DFT results

Q: What does HSE give for ScCo4In [P63mc]?
A: The theoretical band-gap energy is 0.00 eV.

Q: What does HSE give for K3NaU2Te6 [C2/m]?
A: The theoretical band-gap energy is 1.87 eV.

Task: estimate the r²SCAN result for TlAsO4 [Cmcm].
Answer: theoretical band-gap energy 1.11 eV

Q: What does HSE give for AgO [P42/mmc]?
A: The theoretical band-gap energy is 0.00 eV.
In the lab, AgO (P21/c) shows a band gap of 1.1 eV (upper end of a quoted experimental range).

Task: estimate the HSE result for Na3Bi2CrSe6 [C2/m].
Answer: theoretical band-gap energy 1.44 eV

Q: What does r²SCAN give for Ca2Ag2Ga [Immm]?
A: The theoretical band-gap energy is 0.00 eV.

Task: estimate the HSE result for AuPO4 [C2/c].
Answer: theoretical band-gap energy 3.56 eV

Task: estimate the r²SCAN+rVV10 result for Rb6HgBr8 [R-3].
Answer: theoretical band-gap energy 2.87 eV